DFT results

BN in F-43m
functional: GW (G₀W₀@r²SCAN)
calculated maximum gap around the Fermi energy: 6.096 eV
calculated HOMO-LUMO gap: 6.096 eV
lab value: band gap 6.4 eV (zincblende, 300 K, indirect)

Be₃SSe₂ in C2/m
functional: HSE06+D3
average volume per atom: 17.6 A^3/atom

Si₂TiZr₂ in P4/mbm, Sc_Ti, substitution level 1/6
functional: r²SCAN-L
DOS within ~0.4 eV of E_F: 0.843 states/eV per atom

WMoSe2Te2 in Cm, sheet, 2 layers
functional: r²SCAN-L
ionization potential (IP): 4.93 eV

C₂Cr₄PZn in P6̄m2, (112̄0)-oriented surface, film 4.3 angstroms in thickness
functional: PBEsol+DMFT
calculated band-gap energy: 0.00 eV

Cr₃V₅ in P4/mmm, (110)-oriented surface, film 8.2 angstroms in thickness
functional: r²SCAN+rVV10
work function: 4.93 eV

Br₂O₂Pb₄S in C2/m, (010)-oriented surface, film 8.1 angstroms in thickness
functional: DFT (PBEsol)
electron affinity χ: 3.09 eV

Li₂MgN₂Zn in R3m, (112̄0)-oriented surface, film 8.7 angstroms in thickness
functional: DFT-LDA
ionization potential (IP): 4.17 eV

TiNbMoGa in P4mm
functional: HSE06 hybrid DFT
DOS within ~0.4 eV of E_F: 0.331 states/eV per atom

InPSr in Pnma, (100)-oriented surface, film 7.4 angstroms in thickness
functional: r2SCAN meta-GGA
work function: 3.68 eV

AsNi₂PPd₂ in P4mm
functional: DFT (PBEsol)
calculated band-gap energy: 0.00 eV

Ag₅Al in P4/mmm, V_Ag (q = 0) (site 3 of 3), Ag-rich environment, 24 atoms per supercell
functional: DFT (PBEsol)
formation energy: 1.02 eV

Ca₂O₃SZn₂ in Pmm2
functional: r²SCAN+rVV10
hole effective mass (harmonic mean over directions): 0.497 mₑ

Li2O in Fm-3m, (311) surface, 9.7 Å film
functional: HISS
calculated band-gap energy: 4.51 eV
lab value: bulk Li2O (Fm-3m): band gap 8.0 eV

BiO₃Y in R3c, Si_Bi, substitution level 1/6
functional: RS-DDH
calculated maximum gap around the Fermi energy: 2.969 eV
calculated HOMO-LUMO gap: 2.969 eV
total spin moment m_s of the cell: 1 Bohr magnetons
largest local magnetic moment (spin contribution): 0.287 Bohr magnetons
lab value: BiO3Y (defective fluorite-type cubic, Fm-3m): smallest direct gap 3.6 eV (film, spectroscopic ellipsometry and optical transmission)

Cu₂InO₄ in I4₁/a, In_Cu (q = 0), simulation box of 28 atoms
functional: r2SCAN meta-GGA
mean radial shift ⟨Δr⟩ of the defect's first neighbours (negative if inward): 0.187 Å
maximum change in position of a host atom: 0.209 Å

MnNa₂O₇P₂ in P1̄, Cd_Na (5-fold site), substitution level 1/8
functional: r2SCAN meta-GGA
largest local magnetic moment (spin contribution): 4.424 Bohr magnetons

Ca₂CuFeO₃Se in P4/nmm, (100)-oriented surface, film 9.5 angstroms in thickness
functional: r2SCAN meta-GGA
DOS within ~0.2 eV of E_F: 0.145 states/eV per atom
spin polarisation in the vicinity of the Fermi level: -31.49 %
largest local magnetic moment (spin contribution): 3.769 Bohr magnetons

Pd₂RhSn₃Y₃ in P6̄2m, (101̄0)-oriented surface, film 13.0 angstroms in thickness
functional: mBEEF
calculated band-gap energy: 0.00 eV

Cr₂MgTe₄ in I4₁/amd, Zn_Cr, substitution level 1/8
functional: DFT (PBEsol)
remark: doubtful: the moment doesn't fit the electron count, so bands are partly filled on this k-mesh
total spin moment m_s of the cell: 20.51 Bohr magnetons
largest local magnetic moment (spin contribution): 3.091 Bohr magnetons

Ti2MoFe in P4/mmm, (110) surface, 8.5 Å film
functional: HSE06 hybrid DFT
calculated band-gap energy: 0.00 eV

Ba2YAg3Bi4 in P-4m2, neutral Bi-on-Ag antisite (4-fold site), 30-atom cell, from the pure elements
functional: r2SCAN meta-GGA
formation energy: -0.14 eV

AlCo₂Ga in Fm3̄m, (110)-oriented surface, film 8.0 angstroms in thickness
functional: DFT (PBEsol)
DOS within ~0.2 eV of E_F: 0.793 states/eV per atom

NbAu2Ag in R3m, (11-20) surface, 8.7 Å film
functional: N12
calculated band-gap energy: 0.00 eV

Fe₂Ni₆Pd, (001) thin film, thickness ≈ 7 Å, indices referred to the ordered cell, Pt substituted for the outermost Ni
functional: SOGGA
DOS within ~0.2 eV of E_F: 1.100 states/eV per atom
spin polarisation in the vicinity of the Fermi level: -67.24 %
largest local magnetic moment (spin contribution): 2.931 Bohr magnetons

Ca₄CoMnO₁₂Ta₂ in P1̄
functional: SevenNet-0 (machine-learned potential)
average volume per atom: 12.0 A^3/atom

InPt₄ in I4/m, (100)-oriented surface, film 9.4 angstroms in thickness
functional: r2SCAN meta-GGA
mean nearest-neighbour distance: 2.699 Å
vertical distance between the film's topmost and bottommost nuclei: 8.200 Å
shortest interatomic distance: 2.637 Å

Ge5Si in R32, neutral Si vacancy, 48-atom cell, Ge-rich
functional: DFT-LDA
remark: doubtful: it includes the strain energy of another functional's geometry
formation energy: 2.56 eV

W3Mo in I4/mmm, (100) surface, 4.5 Å film
functional: DFT (PBEsol)
remark: doubtful
DOS within ~0.2 eV of E_F: 0.930 states/eV per atom

CMoS in Cmc2₁, (010)-oriented surface, film 15.1 angstroms in thickness
functional: r2SCAN meta-GGA
calculated band-gap energy: 0.00 eV

Ca₄ClIN₂ in R3̄m, C_N, substitution level 1/8
functional: HSE06 hybrid DFT
remark: doubtful: differences from other cells or methods may come from unequal k-meshes, smearings or other settings
largest local magnetic moment (spin contribution): 0.382 Bohr magnetons

RuRhNi2Cu8 in I4/mmm
functional: WC
DOS within ~0.4 eV of E_F: 0.894 states/eV per atom
spin polarisation in the vicinity of the Fermi level: -1.61 %
largest local magnetic moment (spin contribution): 0.558 Bohr magnetons